HfTi2NiSi4 (Pm), -1.5% uniaxial strain along [001]; DFT (PBE); calculated VBM–CBM gap 0.00 eV
Cs$_2$LiLuCl$_6$ (No. 166), ε_[11$\bar{2}$0] = -1.2%, uniaxial; HSE06@PBE; calculated VBM–CBM gap 6.80 eV
Ge3P4 (P63/m); PET-OMAD-S (machine-learned potential); V/N 22.8 Å^3/atom
Co$_2$FeAl (No. 123); MACE-MPA-0 (machine-learned potential); ΔH$_f$ -0.31 eV per atom [expt.: Co2FeAl (alloy, Pm-3m): formation enthalpy -90 kJ/mol (298 K, high-temperature direct synthesis calorimetry)]
Cd$_3$S$_2$Se (No. 5), using the Hg$_3$S$_2$Se cell parameters; HSE06@PBE; calculated direct band gap 1.171 eV
InSe, sheet, +4.8% biaxial strain in its plane; vdW-DF-C09; calculated VBM–CBM gap 0.92 eV
Mo2 Nb1 Re1 S8, 2D sheet, biaxially strained in plane by +3%; GLLB-SC; calculated direct band gap 1.318 eV
WReSe$_2$Te$_2$ (No. 187); DFT-LDA; electronic DOS in a window of about ±0.2 eV centered on the Fermi energy 0.438 states/eV per atom
CoNiSi$_4$ (No. 123), ε_[001] = -1.5%, uniaxial; DFT (PBE); a-axis lattice constant 3.835 Å; unit-cell parameter c 5.285 Å; density 4.912 g cm⁻³; mean NN distance 2.321 Å; shortest bond length from Ni to its first coordination sphere 2.340 Å; longest center-to-vertex distance in the Ni coordination polyhedron 2.340 Å
W$_2$MoGe$_3$Si$_3$ (No. 8), ε_[001] = -0.75%, uniaxial; SevenNet-0 (machine-learned potential); strain energy per atom 0.388 meV per atom; tension-positive uniaxial stress -1.171 GPa
Ag$_4$CuNiGe$_2$ (No. 25), using the Ag$_4$CuNiSn$_2$ cell parameters; DFT (PBE); mean NN distance 2.760 Å; average distance from the Ge site to its 12 nearest neighbors 2.915 Å
SrAu$_5$ (No. 191); DFT-LDA; electronic DOS in a window of about ±0.2 eV centered on the Fermi energy 0.312 states/eV per atom
MoReSe$_4$, 2D form; DFT (PBEsol); electronic DOS in a window of about ±0.2 eV centered on the Fermi energy 0.424 states/eV per atom
Ni$_3$Cu$_4$ (No. 12); DFT (PBEsol); total magnetic moment per atom 0.03 μ_B/atom
VCrB$_7$C (No. 6), ε$_{biax}$ = +2.25% in the (001) plane; DFT (PBE); electronic DOS in a window of about ±0.2 eV centered on the Fermi energy 0.146 states/eV per atom
HgHfNSb (No. 156); DFT (PBEsol) (remark: doubtful: it includes the strain energy of another functional's geometry); ΔH$_f$ 0.21 eV per atom